Simulation summary

Calculations on ordered NiGe<sub>0.5</sub>Si<sub>0.5</sub> (Pmc2<sub>1</sub>, no. 26) with GGA-PBEsol yield an incompressibility of 170 GPa.

Calculations on ordered Ga<sub>0.4</sub>Al<sub>0.6</sub>As<sub>0.8</sub>Sb<sub>0.2</sub> (R3m, no. 160) with LDA (remark: doubtful: it includes the strain energy of another functional's geometry) yield a formation energy from the elements of -0.31 eV atom⁻¹.

With r²SCAN, we obtain for Li2TiO3 (Cmmm) a maximum phonon frequency at Γ (simulation cell) of 707.7 1/cm.

With GGA-PBEsol, we obtain for CdAl4As4S (R3m) (+1% biaxial strain in the (10-10) plane) an a of 4.012 Å, a unit cell dimension c of 49.97 Å, a theoretical density of 3.916 g/cm^3, an average distance from each atom to its closest neighbor of 2.435 Å, a shortest Cd–X distance (X in the first shell) of 2.563 Å and a longest Cd–X distance (X = first-shell neighbor) of 2.584 Å.

With PET-MAD-S 1.6 (machine-learned potential), we obtain for Ba2CaSnSeS3 (Pm) a mean atomic volume of 29.1 A^3/atom.

With optB88-vdW, we obtain for Cs<sub>2</sub>TaSI<sub>5</sub> (I4mm, no. 107) a mean atomic volume of 41.4 A^3/atom.

With HSE, we obtain for Hf<sub>2</sub>WNi (P4/mmm, no. 123) a density of states within about 0.2 eV of the Fermi energy of 0.621 states/eV per atom and an average v<sub>F</sub> of 5.294 10⁵ m/s.

With HSE, we obtain for BeZn<sub>4</sub>S<sub>4</sub>Te (R3m, no. 160) (-3.6% [11-20] uniaxial strain) a theoretical bandgap energy of 0.82 eV.

Calculations on ordered Rb<sub>0.5</sub>K<sub>0.5</sub>HCl<sub>2</sub> (I422, no. 97) with rSCAN yield a mean atomic volume of 24.4 A^3/atom.

Calculations on Na<sub>3</sub>SeO<sub>4</sub>H (P-43m, no. 215) with revM06 yield a theoretical smallest direct gap of 5.867 eV.

With r²SCAN-L, we obtain for ordered AgCl<sub>0.75</sub>Br<sub>0.25</sub> (I-42m, no. 121) a theoretical bandgap energy of 1.43 eV.

Calculations on lithium hexafluoroplumbate(IV) (Li<sub>2</sub>PbF<sub>6</sub>) (P-31m, no. 162) with TM yield a mean atomic volume of 11.1 A^3/atom.

Calculations on RbSrAs (P4/nmm, no. 129) with r²SCAN yield a hole effective mass m<sub>h</sub>* harmonically averaged over directions of 0.962 mₑ.

With r²SCAN+SOC, we obtain for Ga5NP4 (R3m) a formation energy from the elements of -0.39 eV atom⁻¹.

With GGA-PBEsol, we obtain for ZrNbSi2As2 (P4mm) an elastic modulus C<sub>33</sub> of 295.0 GPa, an elastic modulus C<sub>44</sub> of 86.10 GPa, a Drude plasma energy ħω_p averaged over directions of 3.562 eV, an in-plane Drude plasma frequency of 4.117 eV, a free-carrier plasma energy in the c direction of 2.040 eV and a ρ × λ (directional average) of 23.34 10⁻¹⁶ Ω m².

Calculations on Ca<sub>2</sub>MgTeS<sub>2</sub> (C2/c, no. 15) with HSE yield a formation energy from the elements of -1.82 eV atom⁻¹.

With GGA-PBEsol, we obtain for Fr<sub>2</sub>MgTe<sub>2</sub> (Ibam, no. 72) (remark: without LO-TO splitting) a highest-frequency Γ mode without LO–TO splitting of 271 1/cm.

Calculations on CuGaSeTe (I2<sub>1</sub>2<sub>1</sub>2<sub>1</sub>, no. 24) with HISS yield a theoretical bandgap energy of 1.72 eV. Experimentally, CuGaSeTe (I-42d) has a band gap of 1.4 eV (film, optical transmittance and reflectance).

Calculations on Ba<sub>2</sub>NF (R-3m, no. 166) (external pressure of 2 GPa) with BEEF-vdW yield a theoretical bandgap energy of 1.13 eV.

With PET-OMat-S (machine-learned potential), we obtain for LiSrN (P42/mmc) a κ<sub>l</sub>,avg (300 K) of 8.962 W/(m K), a phonon thermal conductivity perpendicular to the c-axis at 300 K of 10.34 W/(m K), a lattice thermal conductivity κ<sub>L</sub> along c at 300 K of 6.209 W/(m K) and a Tr(κ<sub>L</sub>)/3 at 300 K with zero isotopic mass variance of 9.094 W/(m K).

With LDA, we obtain for SnBiTe<sub>3</sub> (R-3, no. 148) (remark: doubtful: the gap is so narrow that the bands may be crossed or inverted) a theoretical bandgap energy of 0.08 eV.

Calculations on CsLi<sub>2</sub>F<sub>3</sub> (I4/mmm, no. 139) with r²SCAN+SOC yield a formation energy from the elements of -3.01 eV atom⁻¹.

With r²SCAN+D3(BJ)-ATM, we obtain for ordered K<sub>0.5</sub>Rb<sub>0.5</sub>F<sub>2</sub> (Cmmm, no. 65) (remark: doubtful: the average over energy may be far from the value at the Fermi level itself, and can even change the other way) a density of states within about 0.4 eV of the Fermi energy of 0.876 states/eV per atom.

Calculations on Cu<sub>3</sub>AgIn (Cm, no. 8) (external pressure of 10 GPa) with r²SCAN yield a longest Cu–X distance (X = first-shell neighbor) of 2.946 Å and a ΔV/V<sub>0</sub> of -6.688 %.

Calculations on LaLuS<sub>3</sub> (Cmcm, no. 63) with revTPSS (remark: doubtful: it includes the strain energy of another functional's geometry) yield a formation energy from the elements of -2.27 eV atom⁻¹.

With vdW-DF3-opt2, we obtain for elemental chlorine (Cl) (Fmmm, no. 69) (external pressure of 2 GPa) a wavenumber of the lowest-lying optical phonon at the Brillouin zone centre (negative if imaginary) of -45.67 1/cm.

With HSE, we obtain for Mo4W5 (P-3m1) (on the lattice of Ta4W5) a theoretical bandgap energy of 0.00 eV.

With PET-OMat-S (machine-learned potential), we obtain for Ag<sub>3</sub>AlGa<sub>2</sub>S<sub>6</sub> (P31m, no. 157) a formation energy from the elements of -0.47 eV atom⁻¹.

With r²SCAN, we obtain for RaSrSTe (R3m, no. 160) a formation energy from the elements of -2.15 eV atom⁻¹.

With GGA-PBEsol, we obtain for TiCuIn (P6<sub>3</sub>/mmc, no. 194) a wavenumber of the lowest-lying optical phonon at the Brillouin zone centre (negative if imaginary) of 79.15 1/cm.

With r²SCAN, we obtain for CuAuCdGeS<sub>3</sub>Te (P1, no. 1) a mean atomic volume of 23.2 A^3/atom.

Calculations on ZrSnO<sub>4</sub> (I-4m2, no. 119) with r²SCAN yield an a of 3.973 Å, a unit cell dimension c of 10.73 Å, a theoretical density of 5.369 g/cm^3, an average distance from each atom to its closest neighbor of 2.060 Å, a shortest Zr–X distance (X in the first shell) of 2.070 Å and a longest Zr–X distance (X = first-shell neighbor) of 2.174 Å.